First-principles data

| crystal | symmetry | system | theory | remark | result | expt. |
|---|---|---|---|---|---|---|
| tetragonal Hf₂SrBaO₆ | P4/mmm | biaxially strained by +3% in the (001) plane, cell otherwise fixed | HSE06@PBE | - | calculated direct band gap 5.530 eV | - |
| monoclinic B₂NP | C2/m | pressure: 1.5 GPa | PBE+D3(BJ) | - | calculated energy band gap 0.00 eV | - |
| A15 Ta3Ge | Pm-3n | - | MACE-MPA-0 (machine-learned potential) | - | cell volume per atom 16.7 A^3/atom | - |
| WS₂ | - | two-dimensional structure, under an in-plane biaxial strain of +3% | LAK | - | E_vac − EF 5.95 eV | - |
| PbTi2SnO6 | Fm-3m | - | GGA-PBE | - | direction-averaged hole mass mh (harmonic mean) 0.398 m_e | - |
| HFeO2 | P-1 | at 6 GPa | LDA (VWN) | - | net magnetic moment μ 0.00 μB per atom | - |
| CdMnTe2 | Cm | - | PBE+U | - | net magnetic moment μ 0.00 μB per atom | - |
| tetragonal AlNb | P4/mmm | - | r²SCAN | - | DOS within ~0.2 eV of EF 0.471 states/eV per atom; average Fermi velocity 6.054 10⁵ m/s; elastic tensor component C11 320.6 GPa; elastic tensor component C12 37.35 GPa; elastic tensor component C13 113.1 GPa; elastic tensor component C33 216.1 GPa | - |
| Sn2Cu | Fm-3m | - | GGA-PBE | doubtful | DOS within ~0.2 eV of EF 0.462 states/eV per atom; average Fermi velocity 11.27 10⁵ m/s | - |
| monoclinic ZnCdCl₄ | C2/m | shear strain of +4.5% between the [010] and [001] directions | MACE-MPA-0+D3(BJ) (machine-learned potential) | - | strain energy Es 2.879 meV atom⁻¹; shear stress 0.891 GPa | - |
| cubic GaZnAu | F4̄3m | - | MACE-MPA-0 (machine-learned potential) | - | G_VRH 7.35 GPa; E_Hill 21.31 GPa; elastic tensor component C11 73.74 GPa; elastic tensor component C12 69.31 GPa; elastic tensor component C44 15.43 GPa; Hill-averaged Poisson ratio 0.450 | - |
| oldhamite (CaS) | - | pressure: 0.5 GPa | GGA-PBE | - | cell volume per atom 23.1 A^3/atom | CaS (Fm-3m) at ambient pressure: volume = 23.03 Å³/atom (diffraction) |
| trigonal GeSi₃ | P3m1 | - | LDA | - | lowest optical phonon frequency at Γ (imaginary shown as negative) 82.59 1/cm | - |
| ReMoSe₄ | - | two-dimensional structure | rev-vdW-DF2 | - | ΔEf -0.29 eV/atom | - |
| Li5Ti2Ni5O12 | C2 | - | PBE+U | - | ΔEf -2.14 eV/atom | - |
| orthorhombic WTiO₅ | Amm2 | biaxially strained by +2.4% in the (001) plane | GGA-PBE | - | cell volume per atom 13.7 A^3/atom | - |
| BiInSTe₂ | - | two-dimensional structure | GGA-PBEsol | - | ΔEf -0.23 eV/atom | - |
| hexagonal Co₂Mo | P6₃/mmc | - | GGA-PBE | - | DOS within ~0.4 eV of EF 1.615 states/eV per atom | - |
| monoclinic AlGa₂InAs₄ | Pm | +2.4% [010] uniaxial strain | LDA | - | calculated energy band gap 0.22 eV | - |
| In2S3 | R-3c | - | HSE | - | calculated energy band gap 1.25 eV | In2S3 (I41/amd): band gap = 2.12 eV (powder, optical characterisation) |
| monoclinic Hf₃Zr₄N₇ | C2/m | biaxially strained by +3% in the (001) plane, cell otherwise fixed | GGA-PBEsol | - | calculated energy band gap 0.00 eV | - |
| rhombohedral Ga₂NP | R3m | - | LDA | - | ΔEf -0.34 eV/atom | - |
| β-In2Se3 | R-3m | - | PBE+D3(BJ) | - | theoretical density 6.246 g/cm3; mean nearest-neighbour distance 2.720 Å; lattice parameter along the a axis 3.976 Å; c 27.18 Å; In-site bond length averaged over the 6 nearest neighbours 2.804 Å | a = 4.025, c = 28.762 Å (α (rhombohedral, R)); In2Se3 (hexagonal): density = 5.8 g/cm³ (298 K) |
| rhombohedral AlAgOSe | R3m | - | SevenNet-0 (machine-learned potential) | - | cell volume per atom 19.1 A^3/atom | - |